Simulation summary

PBE0 run on Al5 As1 P4 in I-4m2, Sb dopant on a P site (site 1 of 2), site fraction 1/12 finished: calculated largest gap near EF = 2.752 eV, calculated HOMO-LUMO gap = 2.752 eV
HSE06@PBE run on Ge3 S1 Se1 Te1 in Cm, neutral S-on-Se antisite, 24 atoms per supercell finished: calculated largest gap near EF = 0.590 eV, calculated HOMO-LUMO gap = 0.590 eV
PBE0 run on willemite-II Si3N4 finished: calculated largest gap near EF = 6.294 eV, calculated HOMO-LUMO gap = 6.294 eV [observed: Si3N4 (amorphous): band gap = 5.0 eV (stoichiometric)]
HSE06 run on As1 Ga1 In7 Sb7 in P1, neutral Ga-on-In antisite (site 3 of 7), 32 atoms per supercell finished: calculated largest gap near EF = 0.212 eV, calculated HOMO-LUMO gap = 0.212 eV
r2SCAN run on Br1 Li1 in I4/mmm, biaxially strained by +2% in the (001) plane finished: calculated largest gap near EF = 5.649 eV, calculated HOMO-LUMO gap = 5.649 eV [observed: unstrained Br1 Li1 (NaCl structure, Fm-3m): band gap = 7.95 eV]
PBE run on quartz (SiO2) in P3_221, F dopant on an O site, 5.56% F substitution finished: calculated largest gap near EF = 3.246 eV, calculated HOMO-LUMO gap = 0.000 eV [observed: undoped SiO2 (quartz, P3121): band gap = 9.0 eV (approximate)]
HSE06 run on Pd1 Pt3 S4 in Fmmm, neutral S vacancy, 24 atoms per supercell finished: calculated largest gap near EF = 1.188 eV, calculated HOMO-LUMO gap = 1.188 eV
PBE run on Li2ZrWO6 in R3 finished: calculated largest gap near EF = 3.171 eV, calculated HOMO-LUMO gap = 3.171 eV
HSE06@PBE run on O8 Si1 Zr3 in Cmmm, neutral O vacancy (next to 3 Zr), 24 atoms per supercell finished: calculated largest gap near EF = 2.190 eV, calculated HOMO-LUMO gap = 1.088 eV
GFN1-xTB (tight binding) run on C in Fd-3m, substitutional Sb, site fraction 1/54 finished: calculated largest gap near EF = 5.684 eV, calculated HOMO-LUMO gap = 0.000 eV [observed: undoped C (diamond, Fd-3m): band gap = 5.4 eV (0 K)]
HSE06@PBE run on Al3 In1 Sb4 in Amm2, neutral Al-on-In antisite, 32 atoms per supercell finished: calculated largest gap near EF = 1.529 eV, calculated HOMO-LUMO gap = 1.529 eV
r2SCAN run on AlGaAs2 in Cm finished: calculated largest gap near EF = 1.372 eV, calculated HOMO-LUMO gap = 1.372 eV
HSE06 run on rutile TiO2 finished: calculated largest gap near EF = 3.385 eV, calculated HOMO-LUMO gap = 3.385 eV [observed: band gap = 3.0 eV (rutile, bulk)]
PBEsol+D3(BJ) run on Al3 As2 P1 in P3m1, Sn dopant on an Al site (site 2 of 6), site fraction 1/18 finished: calculated largest gap near EF = 1.232 eV, calculated HOMO-LUMO gap = 0.000 eV
optB88-vdW run on Al1 Ga2 N3 in P3m1, Zn dopant on an Al site (site 2 of 2), 16.7% Zn substitution finished: calculated largest gap near EF = 2.432 eV, calculated HOMO-LUMO gap = 0.000 eV [observed: Al1 Ga2 N3 (alloy, P63mc): band gap = 4.09 eV (film, photoluminescence peak)]
HSEsol run on Ga1 In1 S1 Se1, neutral Ga vacancy in a sheet, 36 atoms per supercell finished: calculated largest gap near EF = 1.786 eV, total magnetic moment per cell = 1 μB, highest spin moment of any atom = 0.058 μB